{"compound": "monoclinic TaBiBa₂O₆", "system": "light: sun, lifetime: 1, gap: HSE06, bands: semilocal, hole mobility: 0.98", "method": "HSE06, with r2SCAN's spin-orbit correction", "remark": "with an input set by hand", "calculated bandgap of the PV cell absorber [eV]": 2.95, "experimental value": "TaBiBa2O6 (R-3): band gap = 3.2 eV (film, 40 nm, optical absorption)"}
{"compound": "GaYTe₃", "space_group": "Cmc2₁, no. 36", "method": "HSE06, with r2SCAN's spin-orbit correction", "calculated bandgap of the PV cell absorber [eV]": 0.83}
{"compound": "AlCdSbS", "space_group": "R3m, no. 160", "system": "light: sun, lifetime: 1, gap: G0W0, bands: semilocal", "method": "G0W0 from r2SCAN, with r2SCAN's spin-orbit correction", "calculated bandgap of the PV cell absorber [eV]": 1.12}
{"compound": "bismuthinite (Bi₂S₃)", "system": "light: 520, lifetime: 1, gap: HSE06, bands: semilocal", "method": "HSE06, with r2SCAN's spin-orbit correction", "calculated bandgap of the PV cell absorber [eV]": 1.49, "experimental value": "band gap = 1.3 eV (direct)"}
{"compound": "Er₂OS₂", "space_group": "P2₁/c, no. 14", "method": "HSE06, without spin-orbit coupling", "remark": "4f levels left out", "calculated bandgap of the PV cell absorber [eV]": 3.64}
{"compound": "Ga3AlSe4", "space_group": "P63mc", "method": "HSE06, with r2SCAN's spin-orbit correction", "calculated bandgap of the PV cell absorber [eV]": 1.81}